crystal & space group & system & observed & functional & theoretical smallest direct gap [eV] \\
\hline
ordered Ge₀.₇₅Si₀.₂₅ & #156 & -4.5% biaxial strain in (0001), no Poisson relaxation & - & PBEsol0 & 1.742 \\
zinc-blende GaAs & - & under uniaxial strain of -1.5% in the [110] direction, other dimensions fixed & unstrained GaAs (zincblende, F-43m): band gap 1.42 eV (300 K, spectroscopic ellipsometry) & GW (G0W0 from PBEsol) & 1.349 \\
zinc-blende BeS & F-43m & -0.5% uniaxial strain along [110] & - & GW (G0W0 from LDA) & 7.309 \\
famatinite-type In₀.₂₅Ga₀.₇₅P & #121 & - & - & DFT-LDA & 1.198 \\
BaAlGeH & P3m1 & - & - & B3LYP & 2.268 \\
ordered AlP₀.₅Sb₀.₅ & #115 & uniaxial strain ε = -2% along [100] & - & PBEsol0 & 1.756 \\
ordered Sn₀.₅Ge₀.₂₅Si₀.₂₅ & #115 & - & - & B3LYP & 1.002 \\
tetragonal PbTiO3 & P4mm & - & - & HSEsol & 3.670 \\
layered LiNbO₂ & - & - & - & PBE0@PBE & 3.097 \\
Li₂SiN₂ & #139 & lattice fixed to that of Li₂CN₂ & - & GGA-PBE & 1.899 \\
InAl₂P₂As & #119 & +3% biaxial strain in (001), no Poisson relaxation & - & GGA-PBEsol & 1.365 \\
3C-SiC & #216 & uniaxial strain ε = -1% along [110] & unstrained SiC (3C, F-43m): smallest direct gap 6.0 eV (298 K) & PBE0 & 6.396 \\
cubic perovskite KZnF₃ & - & - & - & PBE0@PBE & 8.710 \\
delafossite AgInO₂ & #166 & +1% (0001) biaxial strain & unstrained AgInO2 (3-layer polytype, R-3m): smallest direct gap 3.0 eV (powder, diffuse reflectance) & vdW-DF-cx & 1.089 \\
GaAl2PAs2 & I-4m2 & - & - & HSE06@PBE & 2.154 \\
ordered Mg₀.₅Hg₀.₅S & #115 & +2% (001) biaxial strain & - & HSE06@PBE & 2.116 \\
Al₂BAs₃ & #156 & lattice fixed to that of Al₂BP₃ & - & HSE & 1.565 \\
AgPN₂ & #122 & - & - & HSE06@PBE & 4.249 \\
BN & #216 & +2% biaxial strain in (111), no Poisson relaxation & BN (hexagonal (layered), P63/mmc): smallest direct gap 6.42 eV (film, 300 K, photocurrent excitation spectroscopy) & GW (G0W0 from PBEsol) & 10.62 \\
PbF₂ & #225 & pressurized to 15 GPa & PbF2 (CaF2 type, Fm-3m) at ambient pressure: band gap 5.0 eV (approximate) & DFT-LDA & 4.282 \\
HgH₂ & #136 & - & - & revPBE & 2.906 \\
Sc₂AlN₃ & #139 & uniaxial strain ε = +3% along [001] & - & TASK & 1.196 \\
KYS₂ & #166 & - & - & HSE06@PBE & 4.125 \\
zinc-blende AlAs & F-43m & +2% biaxial strain in the (111) plane & unstrained AlAs (zinc blende, F-43m): smallest direct gap 3.03 eV (300 K) & GW (G0W0 from PBEsol) & 2.450 \\